According to DFT-r2SCAN, the (001) surface of Ru2ZrGa (P4/mmm) has a specific surface energy of 2.4 J/m^2.

At the r2SCAN+rVV10 level, monoclinic ZnInAlO₄ (zinc indium aluminum oxide) (P2/m) shows an average volume per atom of 11 Å3/atom.

At the DFT-r2SCAN level, the (114) scheelite-type ScVO₄ surface (I4₁/a) shows a specific surface energy of 0.9 J/m^2.

According to r2SCAN+rVV10, triclinic N36 Nb1 Sb3 (P1) (no spin) has a calculated electronic band gap of 1.1 eV.

At the r2SCAN+U level, tetragonal Sr₁₂Fe₁₄O₃₃ (strontium iron oxide) (I-4) shows a magnetic moment per atom of 0.2 Bohr magnetons per atom.

According to HSE06+MBD-FI (on r2SCAN+D4's structures), monoclinic Cl6 N3 Nb4 Ti2 (C2/m) (scheme: MBD-FI, parts: layers) has an E_exf (HSE06+MBD-FI) of 15.2 meV/Å².

According to r2SCAN+rVV10, rhombohedral Mg1 P1 Te3 (R-3) has a rigidity modulus of 16 GPa and a tensile modulus of 40 GPa.

According to DFT-r2SCAN, La5CoGa2 (Pbam) has an average volume per atom of 29 Å3/atom.

At the DFT-r2SCAN level, monoclinic Al3 Be1 C36 Li1 Si33 (Cm) shows a bulk modulus B of 219 GPa.

At the DFT-r2SCAN level, the hydrogen interstitial in hexagonal Os3 P2 Si1 Zr3 (P-62m) shows a H binding energy (one added atom) of -0.67 eV, a V(host + one H atom) − V(host) of 2.1 Å3 and a total magnetic moment of the cell with one extra H atom relative to the pristine cell of 0.00 μB.

At the DFT-r2SCAN level, a (101)-oriented surface of orthorhombic SrMg₂AlN₃ (strontium magnesium aluminum nitride) (Pnnm) shows a specific surface energy of 1.0 J/m^2.

According to DFT-r2SCAN, monoclinic intermetallic Ba₂PdPt (P2₁/m) has a bulk modulus B of 40 GPa.

According to DFT-r2SCAN, the (21-30) hexagonal intermetallic YPt₂Sn surface (P6₃/mmc) has a specific surface energy of 1.4 J/m^2.

According to r2SCANh, triclinic La4 O28 Rb4 Re1 Sb1 Ta6 (P1) has a formation energy of -3.0 eV atom⁻¹.

According to r2SCAN+rVV10, L21 Fe₂TiSn has a rigidity modulus of 78 GPa and a tensile modulus of 196 GPa.

According to r2SCAN+rVV10, BaN2 (I4/mmm) has a ρ of 4.99 g cm⁻³ and an electronic DOS g(EF) of 0.117 per eV per atom.

According to DFT-r2SCAN, the (510) orthorhombic Al5 As5 Be2 Te5 Zn3 surface (P222₁) has an ionization energy of 5.5 eV.

At the DFT-HSE06 level, rhombohedral HfSnO₃ (hafnium tin oxide) (R-3) shows an average volume per atom of 19 Å3/atom.

Experimentally, As1 Cs1 Se2 (P21/c) has a volume of 33.99 Å³/atom (292 K, diffraction). At the DFT-r2SCAN level, monoclinic As1 Cs1 Se2 (P2₁/c) shows an average volume per atom of 35 Å3/atom.

According to r2SCAN+U+rVV10, Ni2VRe2SbO14 (P3) (remark: the magnetic order is undecided) has a maximum on-site magnetic moment of 1.71 μB, a magnetisation μ0M of 0.00 T and an energy by which FM order is favored over the best competing order of 0.0 meV per magnetic atom.

According to a learned potential, on slabs that it relaxed and DFT didn't, GaTiO3F (P42/m) (face: (6 6 1)) has an area-weighted surface energy of the Wulff shape (MLIP-relaxed slabs, no DFT relaxation) of 0.65 J/m^2, a surface area share of the dominant form in the equilibrium morphology (slabs relaxed by ML potential, not DFT) of 82 %, a flatness of the equilibrium crystal shape from slabs relaxed with a machine-learning potential rather than DFT of 1, an equilibrium morphology elongation (slabs optimised with an ML potential, not with DFT) of 2.83, a sphericity Ψ of the Wulff construction from slabs optimized with a machine-learned interatomic potential and not with DFT of 0.76 and a relative area of the {661} form in the equilibrium morphology (slabs optimised with a machine-learning force field, not by DFT) of 0.00 %.

At the DFT-r2SCAN level, trigonal LiCu₃Rh₆O₁₂ (lithium copper rhodium oxide) (P-31m) shows a weighted surface energy of the Wulff shape of 0.54 J/m^2, a largest {hkl} Wulff area fraction of 69 %, an equilibrium crystal shape (ECS) flatness of 4.69, an elongation of the Wulff shape of 1, a sphericity Ψ of the equilibrium particle shape of 0.63 and an E_form (5 nm NP) of -0.830 eV atom⁻¹.

According to DFT-r2SCAN, monoclinic Ge3 O9 Rh2 (C2/c) has a ρ of 6.82 g cm⁻³, a formation energy with respect to competing phases of 105 meV per atom and a cohesive energy per atom of 4.82 eV atom⁻¹.

At the r2SCANh level, Ca8Sn2Te9 (R-3m) shows a calculated direct gap Eg^dir of 0.65 eV, a calculated Eg (with SOC) of 0.42 eV, a ρ of 4.44 g cm⁻³ and a formation energy with respect to competing phases of 31 meV per atom.

According to r2SCAN+U, tetragonal Li₂NiHfO₄ (lithium nickel hafnium oxide) (P4₁22) has a bulk modulus B of 128 GPa.

At the DFT-r2SCAN level, a (210)-oriented surface of orthorhombic CoB (cobalt boride) (Pnma) (remark: on (210), next to B and Co) shows a final-state energy for NH₃ dissociation onto adjacent sites (r2SCAN) of -1.22 eV.

According to DFT-r2SCAN, tetragonal intermetallic TiZn₂Al (P4/mmm) has a magnetic moment per atom of 0.0 Bohr magnetons per atom.

At the r2SCAN+U+rVV10 level, Hg2Co12Si16O41Cl8 (Cm) shows a tensile modulus of 70 GPa.

According to DFT-HSE06, rhombohedral ZnHfO₃ (zinc hafnium oxide) (R-3) has a calculated electronic band gap of 5.7 eV.

At the DFT-r2SCAN level, Ni3BeSi2 (Pnma) shows a ρ of 6.10 g cm⁻³, a formation energy with respect to competing phases of 137 meV per atom, a cohesive energy per atom of 4.90 eV atom⁻¹ and an electronic DOS g(EF) of 0.27 per eV per atom.

According to DFT-r2SCAN, tetragonal Ba₂CuNb₃O₁₀ (barium copper niobium oxide) (P4/mmm) has a formation energy of -2.8 eV atom⁻¹.

According to DFT-HSE06, tetragonal Cs₂NaTaTe₄ (cesium sodium tantalum telluride) (I-42m) has a calculated electronic band gap of 2.0 eV.